Simulation summary

Pb4Ga4GeS12 [P-421c] was studied in r2SCAN, where its cell length a equals 12.801 Å and its unit-cell edge length c equals 6.202 Å. In the lab, it shows a = 12.673, c = 6.128 Å.
Within RPA, crednerite CuMnO2 (on the r2SCAN+U structure) (remark: Reuss's bound; only a stand-in for this quantity) is found to have a bulk elastic modulus of 115 GPa. When it is measured, the bulk modulus is 116 GPa (monoclinic distorted delafossite, powder, synchrotron XRD in diamond anvil cell).
Within PBE0, BaMn2P2 [I4/mmm, no. 139] is found to have a C33 of 88.7 GPa, a C44 of 22.5 GPa and a C66 of 38.9 GPa.
Within SCAN, Fe2P-type palladium silicide is found to have a cell length a of 6.419 Å and a unit-cell edge length c of 3.493 Å. Measurements on Pd2Si (P-62m) find a = 6.493 Å (Fe2P type).
rock-salt strontium selenide [Fm-3m, no. 225] was studied in MS2 (remark: without LO-TO splitting), where its ω_max(Γ) equals 139 cm^-1. Experimentally, it has a zone-centre TO phonon of 141 cm⁻¹.
W5Si3-type Cr5Si3 was studied in revTPSS, where its spin contribution to the Cr magnetic moment equals 0.30 μ_B and its spin contribution to the Si magnetic moment equals 0.00 μ_B.
Within r²SCAN+D3, strontium copper oxychloride (Sr2CuO2Cl2) [I4/mmm, no. 139] (remark: in its own antiferromagnetic order) is found to have a net magnetization of 0.00 μB per atom.
Within r2SCAN, CuCd(SeO3)2 [P21/c, no. 14] is found to have a cohesive energy of 3.67 eV atom⁻¹.
spinel LiTi2O4 [Fd-3m] was studied in MS2, where its spin contribution to the Ti magnetic moment equals 0.21 μ_B.
Within vdW-DF2, CsTa3O6(SeO3)2 [P-3m1] is found to have a cell length a of 5.680 Å and a unit-cell edge length c of 10.739 Å. In the lab, CsTa3O6(SeO3)2 (P-3m1) shows a = 5.515, c = 10.571 Å (293 K, diffraction).
Within r2SCAN, manganese phosphorus trisulfide (MnPS3) [C2/m, no. 12] (remark: in its own antiferromagnetic order) is found to have a net magnetization of 0.00 μB per atom.
Within SCAN, cadmium telluromolybdate (CdMoTeO6) [P-421m, no. 113] is found to have a calculated bandgap of 3.46 eV. Experimentally, it has a band gap of 3.59 eV (tetragonal).